First-principles data

| Formula | Space group | Theory | Remark | Formation enthalpy [eV/atom] | experiment |
|---|---|---|---|---|---|
| Ti₂PbCaO₆ | Pmm2, No. 25 | MACE-MPA-0 (machine-learned potential) | doubtful: it relaxed to a cell whose proportions differ from the given one's by over 8% | -2.88 | - |
| GeSnO4 | P21/c | MACE-MPA-0 (machine-learned potential) | - | -1.77 | - |
| WCoP | Pnma, No. 62 | BLYP | doubtful: it includes the strain energy of another functional's geometry | -0.15 | - |
| RuCoSi2 | P4/mmm | DFT (PBEsol) | - | -0.60 | - |
| SnSi₃ | P2₁/m, No. 11 | RPBE | doubtful: it includes the strain energy of another functional's geometry | 0.19 | - |
| GaTl₃Au₂ | Fmm2, No. 42 | PET-OMAD-S (machine-learned potential) | - | 0.01 | - |
| WNb₂TaO₈ | Cmm2, No. 35 | DFT (PBEsol) | - | -2.45 | - |
| Mo2S3Te | Cm | DFT-LDA | doubtful: it includes the strain energy of another functional's geometry | -0.87 | - |
| CrTi₂N₃ | Immm, No. 71 | DFT (PBEsol) | - | -1.50 | - |
| Sn₄CuAg₁₁ | Pmm2, No. 25 | PBE+D3 | doubtful: it includes the strain energy of another functional's geometry | -0.03 | - |
| NbTaN | P1, No. 1 | RPBE | doubtful: it includes the strain energy of another functional's geometry | -0.81 | - |
| Nb₃Ta₃C₂N₄ | Cm, No. 8 | DFT (r2SCAN) | doubtful: it includes the strain energy of another functional's geometry | -1.05 | - |
| GaSc₂Zr₄Te₂ | Amm2, No. 38 | DFT (PBEsol) | - | -0.73 | - |
| Ga₂In₂SbP₃ | Cmm2, No. 35 | DFT-LDA | - | -0.19 | - |
| Zn₂As₃I | C2/c, No. 15 | DFT-LDA | doubtful: it includes the strain energy of another functional's geometry | -0.25 | - |
| Ru₂Br₃I₃ | Amm2, No. 38 | PBE+D2 | doubtful: it includes the strain energy of another functional's geometry | -0.41 | - |
| ZnCd₄Se₅ | I4̄m2, No. 119 | DFT (r2SCAN) | - | -0.76 | - |
| tetragonal WPbO₄ | - | DFT (PBE) | - | -2.01 | formation enthalpy -1121 kJ/mol (298 K, Kubaschewski's thermochemical tables) |
| ZnMg₄O₅ | Immm, No. 71 | PBEsol+D3(BJ) | - | -2.69 | - |
| NbTaN₂ | Imm2, No. 44 | DFT (PBE) | - | -1.23 | - |
| Mg₂AsI | P3m1, No. 156 | PET-OMat-S (machine-learned potential) | - | -0.77 | - |
| InBP₂ | R3m, No. 160 | DFT (PBEsol) | - | 0.14 | - |
| Hf3Zr3N4O6 | Cm | DFT (PBEsol) | doubtful: it includes the strain energy of another functional's geometry | -2.91 | - |
| HfZr3TiN5 | R3m | DFT-LDA | - | -2.12 | - |
| luzonite-type Ga₃InN₄ | - | PET-OMat-S+D3(BJ) (machine-learned potential) | - | -0.43 | - |
| Ba4Zr3PbO12 | Im-3m | DFT-LDA | - | -3.29 | - |
| Tl2ClI | Amm2 | MACE-MPA-0 (machine-learned potential) | doubtful: it includes the strain energy of another functional's geometry | -0.91 | - |
| Ti3AlCrN5 | Cm | DFT-LDA | doubtful: it includes the strain energy of another functional's geometry | -1.99 | - |
| SnGeS₂Se₂ | C2/m, No. 12 | rev-vdW-DF2 | - | -0.28 | - |
| AlGa₂As₃ | Cm, No. 8 | DFT (PBEsol) | - | -0.35 | - |
| FeMnLi₂As₂O₈ | Pmc2₁, No. 26 | DFT (PBE) | not the ground state | -1.47 | - |
| Hf3ZrSSe7 | Cm | PET-MAD-S 1.6+D3(BJ) (machine-learned potential) | - | -1.60 | - |